Calculated properties

When L12 LiAu₃ is calculated with r²SCAN, the average volume per atom is 16.3 A^3/atom. Measurements on it find a volume of 15.68 Å³/atom (diffraction). We ran r²SCAN on Co₆Ga₂Se₇S₂ [#22] and found that its energy above the lowest-energy combination of other phases is 34 meV/atom. When Ac₆PtI₁₀ [#2] is calculated with r2SCAN+rVV10 (remark: the crystal is unstable), the reaction energy for release of solid iodine is 2.32 eV per I atom. When orthorhombic Ba₂YCu₃O₇ is calculated with PBE, the density is 6.25 g/cm^3, the energy above the lowest-energy combination of other phases is 32 meV/atom, the energy of cohesion is 4.92 eV per atom and the N(E_F) is 0.31 per eV per atom. In experiments on it, the density is 6.3 g/cm³ (orthorhombic, ceramic, 298 K, theoretical full density, oxygen-deficient O7-y). When Na₂SiSe₃ [#12] is calculated with r²SCAN, the average volume per atom is 28.1 A^3/atom. When Cs₂MnO₃ [#15] is calculated with r2SCAN+U, the average volume per atom is 19.8 A^3/atom. We ran HSE06 on PtGeSe [#29] and found that its calculated E_g (direct) is 1.48 eV. When Ti3ZnAl6 [Cmmm] (no spin) is calculated with r²SCAN, the average volume per atom is 15.4 A^3/atom. When GdMgAg₂ [#225] is calculated with r²SCAN (remark: the magnetic order is undecided), the net magnetization is 1.94 μB/atom. We ran r2SCAN+U on Mn₂FeVO₆ [#146] and found that its ΔH_f is -2.09 eV per atom. When Mg₂PtBe [#194] is calculated with r2SCAN+rVV10, the average volume per atom is 16.0 A^3/atom. We ran G0W0 from r2SCAN on zircon (ZrSiO₄) and found that its calculated E_g,dir − E_g (G0W0, no excitonic effects) is 0.28 eV. We ran r²SCAN on LaNi₂Ge₂ [#139] and found that its net magnetization is 0.00 μB/atom. We ran r2SCAN+rVV10 on Ba₂MgCl₆ [#139] and found that its ΔH_f is -2.71 eV per atom. We ran r2SCAN+rVV10 on TlScSe₂ [#166] and found that its density is 6.59 g/cm^3, its energy above the lowest-energy combination of other phases is -45 meV/atom and its energy of cohesion is 4.45 eV per atom. When LaIrGa₂ [#63] (ISPIN = 1) is calculated with r²SCAN, the average volume per atom is 20.4 A^3/atom. We ran an optimally tuned hybrid (PBE-based) on KNa₂BiF₆ [#31] and found that its short-range HFX fraction α_SR (tuned) is 42.9 % and its spread of the Wannier function used for tuning is 5.46 Å². We ran HSE06 on CrVO3 [R-3] and found that its calculated E_g (direct) is 3.03 eV. When SrMn₃O₄ [#121] is calculated with the learned potential PET-OMATPES, the MLIP energy of the lowest competing structure found relative to the crystal (both relaxed with the same MLIP) is -40 meV/atom. We ran r2SCAN+rVV10 on NaSbSe2 [P63/mmc] and found that its calculated E_g (direct) is 1.12 eV. Measurements on NaSbSe2 (Fm-3m) find a band gap of 1.3 eV (298 K, approximate). We ran HSE06 on TlI [#87] and found that its calculated band gap E_g is 2.26 eV. Measurements on TlI (Cmcm) find a band gap of 2.79 eV. We ran PBE on La₃Eu₄Rh₄Te₅ [#166] and found that its net magnetization is 1.73 μB/atom. We ran r²SCAN on Lu₅IrTl₂ [#140] and found that its average volume per atom is 25.3 A^3/atom. When TiVO₄ [#65] is calculated with r2SCAN+rVV10, the average volume per atom is 10.0 A^3/atom. When TiMoI₂Cl₄ [#5] is calculated with r2SCAN+U+rVV10, the average volume per atom is 29.7 A^3/atom. We ran r2SCAN+rVV10 on TlCl₂ [#140] and found that its net magnetization is 0.00 μB/atom. When CuAu₂TaSe₄ [#111] is calculated with r2SCAN+D4, the calculated band gap E_g is 0.88 eV. When La₃Mg₄Cd₄ [#166] is calculated with r²SCAN (remark: the magnetic order is undecided), the net magnetization is 0.04 μB/atom. When Pr₂SiO₅ [#14] is calculated with HSE06 (remark: 4f levels left out), the calculated E_g (direct) is 6.35 eV. We ran rev-vdW-DF2 on Cu₂GeTe₂ [#166] and found that its average volume per atom is 22.4 A^3/atom. We ran r²SCAN on Er₂Co₃Al₉ [#63] and found that its density is 5.85 g/cm^3, its energy above the lowest-energy combination of other phases is -28 meV/atom and its N(E_F) is 0.40 per eV per atom. When BeCN2 [Cmme] is calculated with r²SCAN, the net magnetization is 0.00 μB/atom.